Computed values

orthorhombic tridymite (SiO2) (space group C2221), +1.5% uniaxial strain along [100]
functional: GGA-PBE
mean transverse strain: 0.216 %

CrFePd6 (space group I4mm, no. 107)
functional: SevenNet-0 (machine-learned potential)
energy of formation: -0.09 eV per atom

Tl5VO4 (space group Pmn2_1, no. 31)
functional: PBE+U
lattice constant a: 10.25 Å
lattice constant b: 8.331 Å
lattice constant c: 6.045 Å

ordered LiGa0.5Al0.5O2 (space group Pc, no. 7)
functional: MACE-MPA-0+D3(BJ) (machine-learned potential)
shear modulus (Hill average): 54.20 GPa
Young's modulus (Hill average): 136.8 GPa

Ni2Al5 (space group R-3m, no. 166), -0.8% (0001) biaxial strain
functional: DFT-LDA
density of states within about 0.2 eV of the Fermi level: 0.378 states/eV per atom
energy relative to the unstrained cell: 1.203 meV/atom
mean in-plane stress, positive in tension: -1.732 GPa

fluorite-type CoSi2 (space group Fm-3m, no. 225), at a pressure of 3 GPa
functional: r²SCAN
lowest optical phonon at the zone centre (negative if imaginary): 349.5 cm⁻¹

NbSI2, 2D slab
functional: GGA-PBEsol
remark: doubtful
calculated band gap: 0.48 eV

TiWRu2N2 (space group P4mm, no. 99)
functional: WC
calculated band gap: 0.00 eV

Ba2LaTaO6 (space group R-3), +4.5% biaxial strain in the (0001) plane
functional: r²SCAN
remark: without LO-TO splitting
top optical phonon: 733 cm⁻¹

rocksalt GaN
functional: GGA-PBE
energy relative to the wurtzite structure: 479.3 meV/atom

Pd (space group Fm-3m)
functional: GGA-PBE
density of states within about 0.2 eV of the Fermi level: 2.249 states/eV per atom
mean Fermi velocity: 2.749 10⁵ m/s
shear modulus (Hill average): 43.93 GPa
Young's modulus (Hill average): 121.2 GPa
elastic constant C11: 200.9 GPa
elastic constant C12: 151.9 GPa
lab value: shear modulus = 43 GPa (polycrystal, 298 K, coarse-grained, ultrasonic), Young's modulus = 117 GPa (99.5% purity), C11 = 234.1 GPa (fcc, 0 K), C12 = 176.1 GPa (0 K, low-temperature limit)

HfZr2SiO8 (space group Cmm2, no. 35)
functional: MACE-MPA-0 (machine-learned potential)
remark: without LO-TO splitting
top optical phonon: 776 cm⁻¹

Nb3CN2 (space group C2/m, no. 12), -1.5% (001) biaxial strain
functional: GGA-PBEsol
volume: 10.5 Å³ per atom

ordered W0.25Mo0.75Se2 (space group P-6m2, no. 187), -0.5% [1-100] uniaxial strain
functional: GFN1-xTB (tight binding)
energy relative to the unstrained cell: 0.208 meV/atom
uniaxial stress, positive in tension: -0.675 GPa

In5Sn (space group R32)
functional: MACE-MPA-0 (machine-learned potential)
elastic constant C11: 33.79 GPa
elastic constant C12: 31.37 GPa
elastic constant C13: 25.48 GPa
elastic constant C33: 46.56 GPa
elastic constant C44: -0.05 GPa

rock-salt InN (space group Fm-3m), on the lattice of HfN
functional: DFT-LDA
remark: without LO-TO splitting
top optical phonon: 390 cm⁻¹
lab value: InN (F-43m): highest zone-centre phonon = 457 cm⁻¹ (film, Raman scattering)